* 9R-RuBaO3, +2% biaxial strain parallel to (0001), zero out-of-plane strain: r2SCAN mean nearest-neighbour (NN) spacing 2.191 Å, minimum distance from Ru to its nearest neighbors 1.999 Å, largest Ru–ligand distance in the first coordination shell 2.011 Å
* 2H-NbSe2 in P63/mmc, +1.5% uniaxial deformation along [1-100]: rVV10 volume 23 A^3/atom; vs measured: unstrained NbSe2 (P63/mmc): volume = 21.44 Å³/atom (diffraction)
* HfRhIn5 in P4/mmm: MACE-MPA-0 (machine-learned potential) B_0 80 GPa
* InAu4 in Imma: LDA (remark: doubtful: it includes the strain energy of another functional's geometry) E_form -0.1 eV per atom
* GeSi3C3 in R3m, under 10 GPa: SevenNet-0 (machine-learned potential) volume 11 A^3/atom
* BaAgPO4 in P-421m: vdW-DF-C09 (remark: doubtful: it relaxed to a cell whose proportions differ from the given one's by over 8%) E_form -2.1 eV per atom
* NaSbS2 in C2/m, ε_biax = +1.5% in the (001) plane: r2SCAN largest Sb–ligand distance in the first coordination shell 2.946 Å, strain along the (001) plane normal -0.746 %
* ordered Ti0.5Zr0.5N in C2/m, +0.8% uniaxial deformation along [010]: PBEsol volume 11 A^3/atom
* ZnSnMg2Se4 in C2/m: PBEsol E_form -0.8 eV per atom
* Sn3TlY12 in P4/mmm: SevenNet-0 (machine-learned potential) E_form -0.4 eV per atom
* MnBeSe2 in I-42d: TASK harmonic average of the effective mass of holes over crystal directions 0.651 mₑ, maximum local spin moment 4.413 μB
* NiYGe in P63/mmc: PET-OMat-S (machine-learned potential) B_0 96 GPa
* anosovite-type Ta3N5, under +4.5% shear between [001] and [010]: LDA calculated lowest direct bandgap 1.346 eV
* CaRhN in P42/mmc: TPSS volume 16 A^3/atom
* ZnHgMg2Te4 in P3m1: PBEsol lowest photon energy hν with α ≥ 10 μm⁻¹ 2.233 eV, 589 nm reflectivity 28.86 %, real refractive index (589 nm) 3.273, optical constant k at λ = 589 nm 0.381, real refractive index (193 nm) 1.345, optical constant k at λ = 193 nm 2.232
* W4BC in P2/c, ε_biax = +1.5% in the (100) plane: PBEsol volume 13 A^3/atom
* C26H10F4S4 in P21/c: GAM calculated VBM–CBM gap 2.0 eV
* MgZnHg2Te4 in I-42m, +3% biaxial strain in the (001) plane: r2SCAN total energy per atom referenced to zero strain 7.767 meV/atom, average in-plane normal stress (+ tensile, − compressive) 1.215 GPa
* Re3S4Se2 in P3m1: rev-vdW-DF2 volume 19 A^3/atom
* ordered Cd0.8Zn0.2S in I-4m2, ε_biax = -1.6% in the (001) plane: r2SCAN lowest photon energy hν with α ≥ 10 μm⁻¹ 3.209 eV, 589 nm reflectivity 19.69 %, real refractive index (589 nm) 2.569, real refractive index (193 nm) 2.408, optical constant k at λ = 193 nm 1.738
* Pb2SiC in R3m: PET-OMAD-S (machine-learned potential) E_form 0.6 eV per atom
* PbAl2MgO6 in R3: HSE06 volume 10 A^3/atom
* Sr3Rh7Cu2 in R-3m, at 2.5 GPa: BEEF-vdW calculated VBM–CBM gap 0.0 eV
* NiIr3La2P4 in P-4m2: PBEsol+DMFT max. long-lived d moment (PM state) 0.120 μB, largest instantaneous d-electron local moment 0.996 μB, quasiparticle mass enhancement 1.097
* InAu2Ag6 in Immm: PBEsol density of states within about 0.2 eV of the Fermi energy 0.274 states/eV per atom
* SnCdCa2 in Fm-3m: r2SCAN 589 nm reflectivity 58.34 %, real refractive index (589 nm) 2.146, optical constant k at λ = 589 nm 3.272, real refractive index (193 nm) 0.669, optical constant k at λ = 193 nm 1.597
* CuCaO2 in Cmmm, ε_biax = -1.5% in the (010) plane: r2SCAN volume 11 A^3/atom
* Sn3Gd in P4/mmm, -0.5% uniaxial deformation along [110]: CHGNet 0.3.0 (machine-learned potential) volume 26 A^3/atom; vs measured: unstrained Sn3Gd (Pm-3m): volume = 25.46 Å³/atom (diffraction)
* BiSn2SbTe5 in P1, P1 chemical order, 33% hetero-pairs: r2SCAN configurational energy (Cm ordering taken as zero) 1.808 meV/atom
* FeRh4La2Sb3 in P-4m2: HSE03 volume 21 A^3/atom
* Sn2Sc2O7 in C2/m: r2SCAN volume 14 A^3/atom
* Cu2MgBaP2 in P-3m1: HSE06 (remark: doubtful: it includes the strain energy of another functional's geometry) E_form -0.7 eV per atom